{"compound": "tetragonal Ga3PSb2(100) surface", "space_group": "I-4m2", "system": "4.2 Å film", "method": "r2SCAN+D3(BJ)", "ionisation energy [eV]": 4.95}
{"compound": "HfO2", "system": "(001) surface slab, about 8 Å thick, with Zr for the outermost Hf", "method": "HSE06@PBE", "ionisation energy [eV]": 6.29}
{"compound": "rutile TiO2", "space_group": "P42/mnm", "system": "(110) surface, 6.6 Å film", "expt.": "ionisation energy = 8.2 eV ((110) face)", "method": "PBE", "ionisation energy [eV]": 7.46}
{"compound": "tetragonal Ga3P2As(100) surface", "space_group": "I-4m2", "system": "7.8 Å film", "method": "vdW-DF-C09", "ionisation energy [eV]": 5.09}
{"compound": "ordered SnPtSe2.5S1.5", "system": "two-dimensional crystal", "method": "r2SCAN", "remark": "doubtful", "ionisation energy [eV]": 5.76}
{"compound": "ordered BiSbSe0.5Te2.5", "system": "two-dimensional crystal", "method": "PW91", "remark": "doubtful", "ionisation energy [eV]": 5.09}
{"compound": "ScAlN2", "system": "(11-20) film, about 9 Å thick ({110} on the underlying cubic axes)", "method": "PBE", "ionisation energy [eV]": 3.78}
{"compound": "orthorhombic ordered Sn0.5Si0.5O2(110) surface", "space_group": "C2221", "system": "5.3 Å film", "method": "PBE", "ionisation energy [eV]": 8.23}
{"compound": "rock-salt PbSe(001) surface", "system": "12.3 Å film", "method": "r2SCAN", "ionisation energy [eV]": 4.51}
{"compound": "MoSe2", "system": "v_Se× in a sheet, 36-atom cell", "method": "HSE06", "remark": "doubtful", "ionisation energy [eV]": 5.82}
{"compound": "rhombohedral Al4C2Si(11-20) surface", "space_group": "R-3m", "system": "3.6 Å film", "method": "PBE", "ionisation energy [eV]": 4.45}
{"compound": "Cd2SnO4", "space_group": "Pbam", "system": "(010) surface, 10.0 Å film", "method": "PBEsol", "ionisation energy [eV]": 5.96}
{"compound": "3C-SiC(110) surface", "space_group": "F-43m", "system": "9.2 Å film, hydrogen-capped", "method": "HSE06@PBE", "ionisation energy [eV]": 5.68}
{"compound": "NaNO2", "space_group": "Imm2", "system": "(010) surface, 5.4 Å film", "method": "LDA", "ionisation energy [eV]": 6.54}
{"compound": "B4 MgSe(11-20) surface", "system": "10.6 Å film", "method": "PBE+D3(BJ)", "ionisation energy [eV]": 6.19}
{"compound": "zinc-blende GaP(110) surface", "system": "15.6 Å film", "expt.": "ionisation energy = 5.98 eV (single crystal, (110) face, 1x1 surface)", "method": "PBE0@PBE", "ionisation energy [eV]": 6.08}